DFT results

| crystal | symmetry | case | theory | remark | result | measured |
|---|---|---|---|---|---|---|
| rhombohedral double perovskite TaBiBa$_2$O$_6$ | - | uniaxial strain ∥ [1-100]: +1% | DFT (PBE) | doubtful: the cells may differ in a second way, such as a distortion that only some of them made, so their differences needn't come from the stated change | theoretical band gap E$_g$ 2.5 eV | TaBiBa2O6 (R-3): band gap = 3.2 eV (film, 40 nm, optical absorption) |
| ScTl3C3 | P63/mmc | - | DFT (r2SCAN) | - | V/N 17 Å³/atom | - |
| NiIrRu$_2$ | P3m1 | - | DFT (PBE) | - | mass density 14.06 g/cc; average nearest-neighbor distance 2.597 Å; lattice parameter a 2.710 Å; c lattice constant 8.408 Å; mean distance d$_{avg}$ of the 12 nearest atoms from the Ir site 2.678 Å | - |
| rocksalt LaTe | - | - | rSCAN | - | density of states within about 0.2 eV of the Fermi energy 0.641 states/eV per atom; avg. Fermi velocity v$_F$ 6.951 10⁵ m/s | - |
| FeGe$_2$ | Fmmm | ε$_{biax}$ = -2% in the (110) plane | RPBE | - | magnetic moment per atom 0.0 μB per atom | - |
| rosiaite-type PbSb$_2$O$_6$ | - | ε$_{biax}$ = +1.6% in the (10-10) plane | DFT (r2SCAN) | - | total (electronic + ionic) dielectric constant 19 | - |
| 3C-GaP | - | fixed AlP cell | PBE0 | - | theoretical band gap E$_g$ 3.0 eV | unstrained GaP (zincblende, F-43m): band gap = 2.25 eV (indirect) |
| w-BN | - | ε$_{biax}$ = +3% in the (0001) plane | DFT (PBEsol) | without LO-TO splitting | highest-frequency Γ mode without LO–TO splitting 1083 1/cm | unstrained BN (hexagonal, P63/mmc): highest zone-centre phonon = 1370 cm⁻¹ (Lorentz oscillator parameters from literature infrared data) |